DFT results

compound; space group; system; functional; remark; result; experiment
MgHgZn2Se4; P-4m2; -4.5% biaxial strain in the (001) plane, other dimensions held; r2SCAN; -; calculated band gap 1.4 eV; -
AgBSe₂; #12; -; r2SCAN; -; energy of formation -0.1 eV/atom; -
BiGaO3; Pcca; +2.4% uniaxial strain along [001]; r2SCAN+D4; without LO-TO splitting; top optical phonon 743 cm-1; -
AlKO₄Sn; #82; -; r2SCAN; -; calculated band gap 3.7 eV; -
CoRh₇; #225; -; HISS; not the ground state; lowest optical phonon at the zone centre (negative if imaginary) 129.2 cm⁻¹; -
AlCuNiTa; #216; -; EAM (force field); without LO-TO splitting; top optical phonon 260 cm-1; -
AsLa₄PSb₂; #10; -0.5% strain applied along the [001] axis; r2SCAN; -; "lattice constant a 7.764 Å; lattice constant b 4.480 Å; lattice constant c 7.770 Å; density 5.892 g/cm³; mean distance to the nearest neighbour 3.128 Å; shortest distance from As to its first shell of neighbours 3.109 Å"; -
Ga₃Ge; #225; -; HSE03; -; volume 19 Å³/atom; -
Cd₂CuInS₄; #121; -; r2SCAN; -; hole mass (harmonic mean over directions) 0.393 m_e; -
BeZnSnPbBi4; I-4; -; HSE06; -; volume 33 Å³/atom; -
Ta4Pt; C2/m; -; SG4; -; energy of formation -0.2 eV/atom; -
Cu₂GaTi; #216; -; SevenNet-0 (machine-learned potential); -; bulk modulus 133 GPa; -
Cl₂PtS₂; #12; -; LAK; doubtful; mean electron mass 0.44 m_e; -
sodium hydrogen selenide (NaHSe); #11; -; LDA; -; "lowest optical phonon at the zone centre (negative if imaginary) 48.70 cm⁻¹; mean electronic relative permittivity 4.353; long-wavelength refractive index (mean over directions) 2.086"; -
BiI₆In₂Rb; #146; -; HSE06; -; energy of formation -0.8 eV/atom; -
antifluorite lithium telluride; -; (001) plane strained biaxially by -1.5%; PBEsol+D3(BJ); without LO-TO splitting; top optical phonon 348 cm-1; -
Be₂STe₃Zn₂; #25; -; GLLB-SC; doubtful; mean electron mass 0.32 m_e; -
Cl₆CsPb₂Rb; #31; -; DSH; -; calculated smallest direct gap 5.679 eV; -
CoS₄Sb; #12; -; r2SCAN+rVV10; -; mean distance from the Sb site to its 6 nearest neighbours 2.510 Å; -
SnTiZr; #129; -; r2SCAN; -; "lattice constant a 4.027 Å; lattice constant c 7.754 Å; density 6.808 g/cm³; mean distance to the nearest neighbour 2.881 Å"; -
La₃SrZn₂; #123; -; revTPSS; doubtful: it includes the strain energy of another functional's geometry; energy of formation -0.1 eV/atom; -
V2NbCN2; Imm2; -; PBEsol; -; volume 10 Å³/atom; -
Cu₄S₆SiSn; #8; -; B1WC; doubtful: it includes the strain energy of another functional's geometry; energy of mixing from Cu2SiS3 and Cu2SnS3 in the Cmc21 structure 5.396 meV/atom; -
Cs₂HgI; #63; -; PBEsol; -; bulk modulus 7 GPa; -
BiCa₂Cs₂Sb; #99; -; SevenNet-0 (machine-learned potential); doubtful: it relaxed to a cell whose proportions differ from the given one's by over 8%; "elastic constant C44 9.85 GPa; Poisson's ratio (Hill average) 0.301; longitudinal speed of sound in a polycrystal 2.773 km/s; transverse speed of sound in a polycrystal 1.479 km/s; elastic Debye temperature 137.5 K"; -
GeHfO₈Sn₂; #47; -; PBEsol; -; "transverse speed of sound in a polycrystal 3.604 km/s; elastic Debye temperature 528.6 K"; -
SnZnZr₄; #97; -; PBEsol; -; "resistivity times mean free path, ρλ (in the basal plane) 21.16 10⁻¹⁶ Ω m²; resistivity times mean free path, ρλ (along c) 10.35 10⁻¹⁶ Ω m²; Poisson's ratio (Hill average) 0.303; longitudinal speed of sound in a polycrystal 4.947 km/s; transverse speed of sound in a polycrystal 2.631 km/s; elastic Debye temperature 317.8 K"; -
CoSi₂WZr; #119; (110) plane strained biaxially by +1.5%; HSE06; "doubtful; without LO-TO splitting"; top optical phonon 486 cm-1; -
Ta2Mn2IrRh3; Fmmm; -; PBEsol; -; volume 14 Å³/atom; -
zirconium titanate (ZrTiO₄); #119; -; r2SCANh+SOC; -; calculated smallest direct gap 3.771 eV; ZrTiO4 (alloy, Pbcn): band gap 3.65 eV (diffuse reflectance at room temperature)
CaNPtSi; #129; -; HSE06; -; lowest optical phonon at the zone centre (negative if imaginary) 78.73 cm⁻¹; -
scandium(III) sulfide (Sc₂S₃); #70; -; DD-r2SCANH; -; calculated smallest direct gap 2.269 eV; band gap 2.8 eV